InNb5ZrSb in Pmm2, #25 was studied in r2SCAN+rVV10, where its volume equals 19.0 Å³ per atom.
Within r2SCAN, with independent particles, Ni4PaAs2 in P42/mnm, #136 is found to have a film's extinction coefficient k at 365 nm of 2.17 and a film's refractive index n at 365 nm of 2.35.
AlB2-type YSi2 was studied in rev-vdW-DF2, where its density equals 4.22 g/cm³, its energy above competing phases equals 101 meV/atom and its states at Fermi level equals 0.68 per eV per atom. Measurements on it find a density of 4.265 g/cm³ (hexagonal, X-ray).
Within HSE, Zn2MgN2 in C2/m, #12 is found to have a net moment of 0.00 μB per atom.
delafossite ScCuO2 in R-3m, #166 was studied in r2SCAN+rVV10, where its volume equals 12.6 Å³ per atom. In experiments on ScCuO2 (R-3m), the volume is 12.75 Å³/atom (diffraction).
Within r2SCAN+U, Ni11O12 in P3112, #151 is found to have a shear modulus of 98 GPa and a Young's modulus of 251 GPa.
MoTeSe in P63mc was studied in r2SCAN+rVV10, where its energy of formation equals -0.51 eV per atom.
Within r²SCAN, Ni2FeGd in P63/mmc, #194 is found to have a shear modulus of 62 GPa and a Young's modulus of 161 GPa.